First-principles data

Calculations on Ga6P4SbAs (space group Cm) with GFN1-xTB (tight binding) (remark: without LO-TO splitting) yield a top zone-centre optical mode of 328 1/cm.
With GGA-PBEsol, we obtain for Heusler AlFe$_2$V (-3% [001] uniaxial strain) (remark: without LO-TO splitting) a top zone-centre optical mode of 414 1/cm.
With PBE+D3(BJ), we obtain for InTe (space group P$\bar{6}$m2) (remark: without LO-TO splitting) a top zone-centre optical mode of 204 1/cm.
Calculations on AgCl$_2$Cu (space group P$\bar{4}$m2) with PET-MAD-S 1.6+D3(BJ) (machine-learned potential) (remark: without LO-TO splitting) yield a top zone-centre optical mode of 259 1/cm.
With GGA-PBE, we obtain for As$_2$GaIn$_2$Sb (space group P$\bar{3}$m1) (remark: without LO-TO splitting) a top zone-centre optical mode of 136 1/cm.
In experiments on unstrained CoSi (B20 cubic, P213), the highest zone-centre phonon is 423.4 cm⁻¹ (single crystal, 40 K, inelastic neutron scattering). With GGA-PBEsol, we obtain for B2 CoSi (+3.6% equibiaxial strain in (111)) (remark: without LO-TO splitting) a top zone-centre optical mode of 350 1/cm.
Calculations on Al$_2$LiNi (space group Fm$\bar{3}$m) (at p = 2 GPa) with GGA-PBE (remark: without LO-TO splitting) yield a top zone-centre optical mode of 484 1/cm.
When MgScAlO4 (alloy, R-3m) at ambient pressure is measured, the highest zone-centre phonon is 840 cm⁻¹ (polarised Raman scattering). Calculations on MgScAlO4 (space group R3m) (at 2 GPa) with rigid-ion Morse (force field) (remark: without LO-TO splitting) yield a top zone-centre optical mode of 802 1/cm.
With MACE-MPA-0 (machine-learned potential), we obtain for C$_3$CrTa$_2$ (space group Immm) (remark: without LO-TO splitting) a top zone-centre optical mode of 598 1/cm.
With GGA-PBE, we obtain for Co$_3$RhSi$_4$ (space group R3) (remark: without LO-TO splitting) a top zone-centre optical mode of 413 1/cm.
With GGA-PBE, we obtain for C$_2$SiTi (space group P3m1) (remark: without LO-TO splitting) a top zone-centre optical mode of 791 1/cm.
With PET-OMat-S (machine-learned potential), we obtain for C$_5$GeSi$_4$ (space group P3m1) (remark: without LO-TO splitting) a top zone-centre optical mode of 905 1/cm.
Calculations on BaMnPb2 (space group I4/mmm) with PET-OMat-S (machine-learned potential) (remark: not the ground state; without LO-TO splitting) yield a top zone-centre optical mode of 171 1/cm.
Calculations on a sheet of SbTe2 with PET-OMat-S (machine-learned potential) (remark: without LO-TO splitting) yield a top zone-centre optical mode of 189 1/cm.
Calculations on Ge$_6$SSe$_2$Te$_3$ (space group C2/m) with PET-OMat-S (machine-learned potential) (remark: without LO-TO splitting) yield a top zone-centre optical mode of 171 1/cm.
With MACE-MPA-0 (machine-learned potential), we obtain for CuZn$_4$ (space group C2/m) (remark: without LO-TO splitting) a top zone-centre optical mode of 182 1/cm.
Calculations on BaSrZr2O6 (space group I-42m) with SevenNet-l3i5 (machine-learned potential) (remark: without LO-TO splitting) yield a top zone-centre optical mode of 776 1/cm.
Calculations on CKNO (space group R3m) with GGA-PBEsol (remark: without LO-TO splitting) yield a top zone-centre optical mode of 2232 1/cm.
Calculations on NiMo2 (space group Fm-3m) with PET-OMat-S (machine-learned potential) (remark: without LO-TO splitting) yield a top zone-centre optical mode of 193 1/cm.
With PET-OMat-S (machine-learned potential), we obtain for CrGe$_2$La (space group Cmcm) (remark: without LO-TO splitting) a top zone-centre optical mode of 264 1/cm.
With rigid-ion Morse (force field), we obtain for AlCuO$_6$Ti$_2$ (space group R3) (remark: without LO-TO splitting) a top zone-centre optical mode of 850 1/cm.
Calculations on Pb2ZrSnO6 (space group P4/mmm) with revPBE (remark: without LO-TO splitting) yield a top zone-centre optical mode of 704 1/cm.
Calculations on B2 PtTi (space group Pm$\bar{3}$m) (at p = 9 GPa) with EAM (force field) (remark: without LO-TO splitting) yield a top zone-centre optical mode of 220 1/cm.
Calculations on CdF$_8$Zn$_3$ (space group Pm$\bar{3}$m) with GGA-PBE (remark: without LO-TO splitting) yield a top zone-centre optical mode of 448 1/cm.